Calculated properties

Within rVV10, HfZrS$_{2}$Se$_{2}$ (Cm) is found to have an enthalpy of formation of -1.50 eV per atom.
Within PBEsol, In$_{2}$Ga$_{3}$Al$_{2}$P$_{7}$ (R3m) is found to have an enthalpy of formation of -0.37 eV per atom.
MgCdTe$_{2}$ (P4/mmm) was studied in SCAN, where its calculated band gap equals 0.00 eV.
The point defect Ti$_{Mn}$ in full-Heusler MnCo$_{2}$Al (1/8 substitution) was studied in PBEsol, where its substitution energy equals -1.22 eV.
Zr substituting for Ta (site 5 of 5) in Ta5C2N3 (Cm) (1 in 15) was studied in HSEsol+SOC, where its average DOS within approximately ±0.4 eV of the Fermi level equals 0.379 states/eV per atom.
stibnite Sb$_{2}$S$_{3}$ was studied in LDA, where its V/N equals 22.9 Å3/atom. As measured, it has a volume of 24.38 Å³/atom (293 K, diffraction).
Within HISS+SOC, ScSbSe2Te (Cm) is found to have a calculated band gap of 1.26 eV.
The point defect Au$_{Ni}$ in γ-Ni$_{2}$SiO$_{4}$ (1/16 substitution) was studied in r2SCAN, where its a equals 8.092 Å, its mean distance between the dopant and its 6 nearest neighbours equals 2.257 Å and its relative change in volume per atom equals 1.893 %.